When orthorhombic CuZnTeI in Pmm2, no. 25 is calculated with PBE, the theoretical least direct gap is 0.61 eV.
When monoclinic Be2Sb2O5 in C2/c, no. 15 is calculated with HSE06, the theoretical least direct gap is 3.40 eV.
We ran r2SCAN+rVV10 on PbHgI4 in Cm and found that its theoretical least direct gap is 1.77 eV.
We ran HSE06 on Ti3Sn4Ge2F24 in C2 and found that its theoretical least direct gap is 4.12 eV.
We ran HSE06 on anatase-type SnO2 and found that its theoretical least direct gap is 3.86 eV. Measurements on SnO2 (rutile, P42/mnm) find a band gap of 3.54 eV (298 K, direct).
When hexagonal GeI2 in P63/mmc, no. 194 is calculated with HSE06, the theoretical least direct gap is 2.81 eV. In experiments on GeI2 (P-3m1), the band gap is 2.59 eV (optical measurement).
We ran HSE06 on SrMgSn2O6 in R3 and found that its theoretical least direct gap is 4.31 eV.
We ran HSE06 on rhombohedral La2MnPdO6 in R-3, no. 148 and found that its theoretical least direct gap is 2.18 eV.